Calculated properties

| Formula | Symmetry | System | Theory | Volume [Å³ per atom] | experiment |
|---|---|---|---|---|---|
| SnAg2Sb | R3m, no. 160 | - | r²SCAN | 24.2 | - |
| TaW2Ti | Imm2 | - | LDA | 15.8 | - |
| Zn7HgS6Te2 | P3m1, no. 156 | under biaxial strain of +1% in the (0001) plane | PBEsol | 22.3 | - |
| Mg2AsP7 | P1, no. 1 | under biaxial strain of -2% in the (001) plane | LDA | 19.0 | - |
| InCuZr | P63mc, no. 186 | - | LDA | 17.9 | - |
| La2SeF2Cl2 | R-3m, no. 166 | +2.4% uniaxial strain parallel to [1-100] | r2SCAN+D3(BJ) | 22.7 | - |
| NiSi (nickel monosilicide) | P63/mmc, no. 194 | - | GFN1-xTB (tight binding) | 16.5 | NiSi (Pnma): volume = 12.09 Å³/atom (diffraction) |
| PbRhNb | F-43m, no. 216 | - | WC | 20.1 | - |